DFT results

compound & space group & system & lab value & theory & remark & result \\
\hline
AsGeSe & Pnna, #52 & two-dimensional crystal, 1 ML & - & PBEsol+D3(BJ) & - & ionization potential 5.43 eV \\
gray antimony (Sb) & - & (0001) biaxial strain, ε∥ = -2% & unstrained Sb (R-3m): a = 4.308, c = 11.274 Å (diffraction) & DFT (PBEsol) & - & lattice constant a 4.240 Å; lattice constant c 11.30 Å \\
MoNbS4 & - & two-dimensional crystal, -1% in-plane biaxial strain & - & DFT (PBE) & - & work function 5.98 eV \\
ordered Ge0.5Si2.5N4 & I-4, #82 & neutral missing N atom (next to 1 Ge and 2 Si), 28-atom simulation cell & - & PBE0@PBE & - & calculated widest gap near the Fermi level 1.729 eV; calculated gap between filled and empty levels 1.683 eV; net spin moment of the cell 0.999 μB; largest spin moment on one atom 0.167 μB \\
AuGaZn & - & (10-10)-oriented slab, film thickness ~12 Å, plane indexed on the ordered lattice, Cu replacing the outermost Au atoms & - & DFT (r2SCAN) & - & density of states within about 0.2 eV of the Fermi level 0.362 states/eV per atom \\
Sc2GaN3 & I4/mmm & (001) surface, 19.7 Å film & - & PET-OMAD-S+D3(BJ) (machine-learned potential) & - & surface energy 1.73 J/m² \\
Pb2S6Ti & P-3m1, #164 & N substituting for S (site 1 of 3), x_N = 16.7% & - & hybrid DFT (HSE06) & - & calculated gap between filled and empty levels 0.000 eV; net spin moment of the cell 1 μB; largest spin moment on one atom 0.522 μB \\
Pb4S2SeSnTe2 & Imm2, #44 & - & - & DFT-LDA & - & calculated band gap 0.00 eV \\
ferroelectric lithium niobate & - & (11-20)-oriented surface, slab thickness = 7.7 Å & bulk LiNbO3 (R3c): smallest direct gap = 4.0 eV (single crystal, 298 K, direct transition) & DFT (PBEsol) & - & calculated smallest direct gap 2.894 eV \\
Al2GaP4Sc & P4/mmm, #123 & (110)-oriented surface, slab thickness = 10.3 Å & - & r2SCAN+rVV10 & - & work function 4.77 eV \\
Cs2PSTi & P2/m, #10 & Ge substituting for P, 1 out of 5 & - & DFT (PBEsol) & doubtful: it includes the strain energy of another functional's geometry & substitution energy 0.87 eV \\
Ge2PbSi & Pmn2_1, #31 & (010)-oriented surface, slab thickness = 8.5 Å & - & DFT (PBEsol) & - & work function 3.97 eV \\
hexacelsian (barium aluminosilicate) & P-3, #147 & - & a = 5.25, c = 7.84 Å (X-ray diffraction) & DFT (PBEsol) & - & lattice constant a 5.301 Å; lattice constant c 7.846 Å \\
thortveitite-type cadmium pyrovanadate & - & - & - & DFT-LDA & - & energy of formation -2.19 eV per atom \\
wurtzite-derived magnesium germanium nitride & - & - & a = 5.502, b = 6.625, c = 5.184 Å (293 K, powder XRD, on the paper's own axes), density = 4.41 g/cm³ (X-ray density, X-ray powder diffraction) & DFT (PBE) & - & lattice constant a 5.562 Å; lattice constant b 6.674 Å; lattice constant c 5.234 Å; density 4.272 g/cm³; mean distance to the nearest neighbour 1.935 Å; mean distance from Ge to its 4 nearest neighbours 1.893 Å \\
KLiNbO6Ta & R3, #146 & - & - & DFT (PBE) & - & hole mass (harmonic mean over directions) 1.758 m_e \\
Co2NiRuSi8 & Cm, #8 & - & - & DFT (PBEsol) & - & energy of formation -0.50 eV per atom \\
COV2 & R-3m, #166 & - & - & PET-OMat-S (machine-learned potential) & without LO-TO splitting & top optical phonon 576 cm⁻¹ \\
Al2B4P5N & C222 & - & - & DFT (PBEsol) & - & volume 12.9 Å³ per atom \\
O2PtRb3 & P4_2/mnm, #136 & - & - & DFT (PBE) & - & bulk modulus 27 GPa \\
B2FeTi & Pmn2_1, #31 & (100)-oriented surface, slab thickness = 9.1 Å & - & DFT (r2SCAN) & not the ground state & density of states within about 0.2 eV of the Fermi level 0.491 states/eV per atom; spin polarisation near the Fermi level 1.53 %; largest spin moment on one atom 1.988 μB \\
WMoSe4 & P-6m2 & Sc substituting for W, 1 in 4 & - & rev-vdW-DF2 & doubtful & net spin moment of the cell 0.154 μB; largest spin moment on one atom 0.023 μB \\
Al5IrNi2Pt2 & Cm, #8 & - & - & MACE-MPA-0 (machine-learned potential) & - & volume 14.8 Å³ per atom \\
sphalerite-type cadmium telluride & - & (110)-oriented surface, slab thickness = 9.4 Å & CdTe (zinc blende, F-43m): electron affinity = 4.3 eV & r2SCAN+D4 & - & electron affinity 3.67 eV \\
InGaAsBi & R3m & neutral As-on-Bi antisite, 28-atom cell, from the pure elements & - & PW91 & doubtful: it includes the strain energy of another functional's geometry & defect formation energy -0.56 eV \\
AgAl & Pm, #6 & (001) biaxial strain, ε∥ = +1.5% & - & WC & doubtful: the k-mesh, or the interpolation on it, may be too coarse & density of states within about 0.4 eV of the Fermi level 0.316 states/eV per atom \\
IrZr2 & I4/mcm, #140 & Ag substituting for Ir, 1 out of 8 & - & DFT-LDA & - & density of states within about 0.4 eV of the Fermi level 1.165 states/eV per atom \\
MgZnO2 & Pmma & Mn substituting for Zn, 1 in 8 & - & PBE+D3(BJ) & doubtful & substitution energy 0.30 eV \\
SnSi2Ge3 & P2 & B substituting for Si (site 1 of 3), 1 in 8 & - & PW91 & doubtful: it includes the strain energy of another functional's geometry & substitution energy 1.00 eV \\
ordered Hf0.5Zr0.5O2 & P2_1, #4 & (001)-oriented surface, slab thickness = 10.6 Å & - & DFT (PBE) & - & ionization potential 4.56 eV \\
rock-salt ScAs & Fm-3m & neutral Sc vacancy, 32-atom cell, As-rich & - & SevenNet-0 (machine-learned potential) & - & defect formation energy 1.13 eV \\
GeSiO4 & C2221 & - & - & DFT-LDA & - & volume 12.5 Å³ per atom \\